DFT results

Formula & Space group & System & Theory & Result & expt. \\
\hline
SiPbN$_{2}$F$_{2}$ & Cmmm, #65 & at 7.5 GPa & AM05 & theoretical band-gap energy 0.00 eV & - \\
HfCo$_{6}$Ge$_{4}$Si$_{2}$ & P$\bar{6}$m2, #187 & - & DFT-PBEsol & ΔH$_{f}$ -0.50 eV per atom & - \\
hexagonal boron nitride & - & started as P63/mmc & rev-vdW-DF2 & V/N 8.9 Å³ per atom & volume 9.04 Å³/atom (diffraction) \\
PdNi$_{3}$GeSi & Pmma, #51 & - & WC & near-Fermi-level density of states (DOS, window half-width ≈ 0.4 eV) 0.578 states/eV per atom & - \\